DFT results

Compound  Space group  Case  Functional  Remark  Highest-frequency Γ mode without LO–TO splitting [1/cm]  measured
tetragonal ScFe₅Sn₂C₂  I4/mmm, #139  -  PET-OMat-S (machine-learned potential)  not the ground state; without LO-TO splitting  673  -
Fe2CoNi  R3m  -  PET-OMat-S (machine-learned potential)  without LO-TO splitting  295  -
2H-CuInO₂  -  +3.6% shear, axes [112̄0] and [0001]  r²SCAN  without LO-TO splitting  722  unstrained CuInO2 (3-layer polytype, R-3m): highest zone-centre phonon = 678 cm⁻¹ (powder, Raman)
tetragonal ordered In₀.₅Ga₀.₅P₀.₅As₀.₅  P4̄m2, #115  under biaxial strain of -0.75% in the (001) plane  PET-MAD-S 1.6 (machine-learned potential)  without LO-TO splitting  345  -
monoclinic Ag₃Cu₃Sn₂  Pm, #6  -  PET-OMAD-S (machine-learned potential)  without LO-TO splitting  191  -
CsCl-type RuAl  -  -  revTPSS  without LO-TO splitting  327  -
hexagonal HfMoN₂  P6̄m2, #187  under biaxial strain of -3% in the (0001) plane  PBE  without LO-TO splitting  683  -
tetragonal ZrOS  -  -3% uniaxial strain parallel to [110]  r²SCAN  without LO-TO splitting  618  -
tetragonal B₂NAs  P4̄m2, #115  +1% (110) biaxial strain, out-of-plane dimension fixed  PBEsol  without LO-TO splitting  823  -
orthorhombic SbB₃N₄  Pmm2, #25  -  GFN1-xTB (tight binding)  without LO-TO splitting  1608  -
MoS₂  -  freestanding sheet, isotropic in-plane strain of -1.2%  PBEsol  without LO-TO splitting  477  -
monoclinic Co₂Pt₂PdNi  C2/m, #12  -  SevenNet-0 (machine-learned potential)  without LO-TO splitting  205  -
rock-salt CaSe  -  -  PBEsol  without LO-TO splitting  182  highest zone-centre phonon = 168 cm⁻¹ (single crystal, infrared reflection)
zinc-blende AlN  -  under biaxial strain of -1.6% in the (001) plane  PBE  without LO-TO splitting  660  AlN (F-43m): highest zone-centre phonon = 646 cm⁻¹ (film, infrared spectroscopic ellipsometry)
cubic BN  -  +3% uniaxial strain parallel to [111]  PBE+D4  without LO-TO splitting  1045  unstrained BN (zinc blende, F-43m): highest zone-centre phonon = 1055 cm⁻¹ (UV Raman)
PbFCl-type SrFI  -  -  PBE  without LO-TO splitting  292  -
Ti3WIrCu5  Amm2  -  PET-MAD-S 1.6 (machine-learned potential)  without LO-TO splitting  279  -
orthorhombic Pt₂AgZn  Pmmm, #47  under biaxial strain of +2% in the (100) plane  PET-MAD-S 1.6 (machine-learned potential)  without LO-TO splitting  180  -
B20 CoSi  -  +1% uniaxial strain parallel to [001]  MACE-MPA-0 (machine-learned potential)  without LO-TO splitting  412  unstrained CoSi (B20 cubic, P213): highest zone-centre phonon = 423.4 cm⁻¹ (single crystal, 40 K, inelastic neutron scattering)
hexagonal MoP  -  under biaxial strain of -2% in the (101̄0) plane  PET-OMAD-S (machine-learned potential)  without LO-TO splitting  420  unstrained MoP (P-6m2): highest zone-centre phonon = 409 cm⁻¹ (single crystal, Raman at room temperature)
ordered HfS₁.₅Se₀.₅  -  freestanding sheet, uniaxially strained in-plane by +0.75%, normal to a shortest lattice vector  PET-OMat-S+D3(BJ) (machine-learned potential)  without LO-TO splitting  315  -
2H-GaAs  -  ε = +3.6% along [112̄0], all other strain components zero  GFN1-xTB (tight binding)  without LO-TO splitting  204  GaAs (P63mc): highest zone-centre phonon = 267 cm⁻¹ (nanostructure, Raman scattering at room temperature)
CaB12Si  P4/mmm  -  SevenNet-l3i5 (machine-learned potential)  without LO-TO splitting  1270  -
LaBiAl2O6  I-42m  -  PBEsol  without LO-TO splitting  741  -
GeSSe  -  freestanding sheet, uniaxially strained in-plane by -1.2%, normal to a shortest lattice vector  PBE  without LO-TO splitting  355  -
orthorhombic HfMoTi₂O₈  Cmmm, #65  -  CHGNet 0.3.0 (machine-learned potential)  without LO-TO splitting  703  -
tetragonal ordered CsSnCl₁.₅I₁.₅  P4̄m2, #115  -  PET-OMAD-S (machine-learned potential)  without LO-TO splitting  188  -
CsCl-type AgSc  -  -  PET-OMat-S (machine-learned potential)  without LO-TO splitting  159  -
CoSn2  I4/mcm  -  PBE  without LO-TO splitting  225  -
rock-salt TlBr  -  -  PBE  without LO-TO splitting  47  TlBr (Pm-3m): zone-centre TO phonon = 43 cm⁻¹ (table mostly at 300 K)
rhombohedral In₄BP₃Sb₂  R3m, #160  -  PET-OMat-S (machine-learned potential)  without LO-TO splitting  498  -
orthorhombic MoAl  Cmmm, #65  ε = +4.5% along [100], all other strain components zero  PBEsol  without LO-TO splitting  333  -